According to PBEsol, ordered Ga0.2Al0.8Sb [Imm2] (+0.75% biaxial strain in the (100) plane) (remark: doubtful) has a static dielectric constant of 14.6. At the PBEsol level, Na2Be3S4 [P-6m2] shows a static dielectric constant of 6.5. According to PBE, ordered GaP0.5As0.5 [P3m1] (remark: doubtful) has a static dielectric constant of 14.1. As measured, LaYO3 (Pnma) has a static permittivity of 29 (film, La2O3 and Y2O3 combined 1:1). At the PBEsol level, LaYO3 [P3m1] (+3% uniaxial strain along [11-20], other dimensions held) shows a static dielectric constant of 25.2. Experimentally, unstrained HfSe2 (CdI2 type, P-3m1) has a static permittivity of 38.2 (in the basal plane, 298 K, infrared reflectance). According to r2SCAN, HfSe2 [P21/c] (+2% biaxial strain in the (100) plane, other dimensions held) (remark: doubtful) has a static dielectric constant of 23.0. Measurements on unstrained ZnO (P63mc) find a static permittivity of 9.26. At the PBE level, wurtzite ZnO [P63mc] (+3.6% shear strain between [0001] and [11-20]) (remark: doubtful) shows a static dielectric constant of 11.3. As measured, unstrained AlAs (zincblende, F-43m) has a static permittivity of 10.1 (300 K). At the PBE level, zinc blende AlAs (+0.75% biaxial strain in the (001) plane) shows a static dielectric constant of 11.7. According to PBEsol, SnSiO4 [Cmmm] (+1.5% biaxial strain in the (001) plane, other dimensions held) has a static dielectric constant of 13.7. According to PBEsol, CaCl2-type CaBr2 has a static dielectric constant of 7.5. According to PBE+D3(BJ), ZrPCl [P3m1] (+0.8% biaxial strain in the (0001) plane) has a static dielectric constant of 21.6. When unstrained ZnSe (F-43m) is measured, the static permittivity is 8.7. At the PBEsol level, zinc blende ZnSe (+1% uniaxial strain along [111]) (remark: doubtful) shows a static dielectric constant of 10.4. In the lab, unstrained ZnWO4 (P2/c) shows a static permittivity of 15 (microwave permittivity). According to PBEsol, ZnWO4 [P2/c] (+0.75% uniaxial strain along [100]) has a static dielectric constant of 18.5.